DFT results

At the r²SCAN level, chromium titanium aluminum carbide (P63/mmc) (at 20 GPa) shows a net spin moment of 0.4 μB per atom.

According to WC, ZrNb3FeN5 (Imm2) has a net spin moment of 0.2 μB per atom.

According to vdW-DF, CoPd (Pmma) (+3% biaxial strain in the (001) plane) has a net spin moment of 1.1 μB per atom. In the lab, unstrained CoPd (alloy, Fm-3m) shows a saturation moment per atom of 1.165 μB (magnetic induction).

At the PBEsol level, MgFeRh4Al2 (P4/mmm) shows a net spin moment of 0.5 μB per atom.

According to PBEsol, Co4Pd4Ni (I4/mmm) has a net spin moment of 1.0 μB per atom.

At the optB88-vdW+SOC level, Ru4Ir3RhCo2 (C2) shows a net spin moment of 0.1 μB per atom.

According to PBEsol+U, RaSrCaFeO6 (F-43m) has a net spin moment of 0.4 μB per atom.

At the PBEsol level, ScIrCoGe (F-43m) (at 15 GPa) shows a net spin moment of 0.2 μB per atom.

According to MS2, AgMnSi (P4/nmm) has a net spin moment of 0.7 μB per atom.

According to r²SCAN, MnNF (Pmn21) (at 4 GPa) has a net spin moment of 0.0 μB per atom.

According to OFR2, Ta3Ni (Pm-3n) (on the lattice of Ta3Ru) has a net spin moment of 0.0 μB per atom.

At the LDA+SOC level, CeGa (Cmcm) (-2% biaxial strain in the (001) plane) shows a net spin moment of 0.3 μB per atom.

According to HSE06, YbFe2O4 (R-3m) (remark: 4f moments left out) has a net spin moment of 1.4 μB per atom.

According to HSE06, La2CuN3 (Immm) (+1.2% biaxial strain in the (100) plane) has a net spin moment of 0.0 μB per atom.

According to HSE06, Lu2VNiO6 (R-3) has a net spin moment of 0.3 μB per atom.

At the PBEsol level, Mn2Co4AlSn (R-3m) (on the lattice of Mn2Co4AlGe) shows a net spin moment of 1.1 μB per atom.

According to PBEsol, Fe5PdNi6 (Cmmm) has a net spin moment of 1.5 μB per atom.

According to rSCAN, IrIn2BiO8 (Cmmm) has a net spin moment of 0.2 μB per atom.

According to M11, CuCrO2 (P63/mmc) has a net spin moment of 0.8 μB per atom.

At the BEEF-vdW level, Ta2VSnSe8 (P3m1) (-2% uniaxial strain along [11-20]) shows a net spin moment of 0.1 μB per atom.

According to PBEsol+SOC, Mn2Fe3Al4 (P-3m1) (at 12 GPa) has a net spin moment of 0.6 μB per atom.

According to r²SCAN+rVV10, VTiMoS6 (P3m1) has a net spin moment of 0.1 μB per atom.

According to HSE12, FePdSb (P4/nmm) (spins up-up-down-down) has a net spin moment of 0.0 μB per atom.

According to r²SCAN, Ce2CuO4 (I4/mmm) has a net spin moment of 0.2 μB per atom.